DFT results

r2SCAN predicts that cubic Cr4 Ta1 W1 (space group No. 216) has a site moments (Ta) of 0.04 μB, a site moments (W) of 0.04 μB and a site moments (Cr) of 0.11 μB.
HSE06 predicts that open-framework Si (Si24) (space group No. 63) has a calculated band gap of 1.03 eV. In experiments on it, the band gap is 1.29 eV (powder, optical absorption edge).